FeSiO3 orthopyroxene: theory against experiment

Néel temperature
- experiment: -233 °C, or 40 K (ferrosilite)
- experiment: 38 K (orthopyroxene)
- calculated, r²SCAN+U: 23 K

Transverse speed of sound
- experiment: 3.72 km/s (pyroxene (ferrosilite))
- calculated, r²SCAN+U: 3.69 km/s

Debye temperature
- experiment: 540 K (single crystal, from elastic constants, mean sound speed from measured single-crystal elastic constants)
- calculated, r²SCAN+U: 549 K

Curie-Weiss temperature
- experiment: 27.4 K (orthoferrosilite)
- calculated, r²SCAN+U: 34 K

Volume
- experiment: 10.94 Å³/atom (diffraction)
- experiment: 10.94 Å³/atom (297 K, diffraction)
- calculated, RPBE: 12.74 Å³/atom
- calculated, DFT (r2SCAN): 10.95 Å³/atom
- calculated, HSEsol: 10.76 Å³/atom
- calculated, DFT (PBE): 12.27 Å³/atom
- calculated, PBE0: 11.15 Å³/atom
- calculated, r²SCAN+U, at 300 K with vibrations: 11.18 Å³/atom
- calculated, r²SCAN0: 10.83 Å³/atom
- calculated, r²SCAN+U+rVV10: 10.88 Å³/atom
- calculated, r²SCAN+U: 11.04 Å³/atom
- calculated, MS2: 11 Å³/atom
- calculated, r²SCAN+D4: 10.8 Å³/atom
- calculated, hybrid DFT (HSE06): 11.17 Å³/atom
- calculated, BLYP: 12.66 Å³/atom
- calculated, r²SCAN+rVV10: 10.77 Å³/atom

Longitudinal speed of sound
- experiment: 6.524 km/s (295 K, Voigt-Reuss-Hill average of measured elastic constants)
- calculated, r²SCAN+U: 6.45 km/s

Mean speed of sound
- experiment: 4.026 km/s (measured elastic constants)
- calculated, r²SCAN+U: 4.1 km/s

Formation energy
- experiment: -1194.4 kJ/mol, or -2.4758 eV/atom (formation enthalpy, ferrosilite, 298.15 K)
- calculated, PBE+U: -2.491 eV/atom
- calculated, r²SCANh: -2.443 eV/atom
- calculated, r²SCAN+U+rVV10: -2.471 eV/atom
- calculated, revPBE: -1.889 eV/atom
- calculated, DFT (r2SCAN): -2.317 eV/atom
- calculated, HSEsol: -2.434 eV/atom
- calculated, MS2: -2.106 eV/atom
- calculated, RPBE: -1.889 eV/atom
- calculated, r²SCAN+rVV10: -2.354 eV/atom
- calculated, DFT (PBE): -2 eV/atom
- calculated, r²SCAN+D4: -2.363 eV/atom
- calculated, r²SCAN0: -2.623 eV/atom
- calculated, PBE0: -2.4 eV/atom
- calculated, hybrid DFT (HSE06): -2.391 eV/atom

Shear modulus
- experiment: 52 GPa (295 K, Voigt-Reuss-Hill average of measured elastic constants)
- experiment: 54 GPa (ferrosilite)
- calculated, RPBE: 33.5 GPa
- calculated, revPBE: 32.8 GPa
- calculated, HSEsol: 54.9 GPa
- calculated, r²SCAN+U+rVV10: 57 GPa
- calculated, PBE0: 50.8 GPa
- calculated, r²SCAN0: 58.2 GPa
- calculated, r²SCANh: 55.2 GPa
- calculated, DFT (r2SCAN): 52.3 GPa
- calculated, PBE+U: 44.3 GPa
- calculated, r²SCAN+rVV10: 54.4 GPa
- calculated, r²SCAN+U: 54.1 GPa
- calculated, r²SCAN+D4: 54.1 GPa
- calculated, hybrid DFT (HSE06): 50.5 GPa

Density
- experiment: 3.998 g/cm³ (ferrosilite, at STP)
- experiment: 3.9 g/cm³ (ferrosilite (orthorhombic))
- calculated, r²SCAN+U: 3.97 g/cm³
- calculated, r²SCAN+U+rVV10: 4.03 g/cm³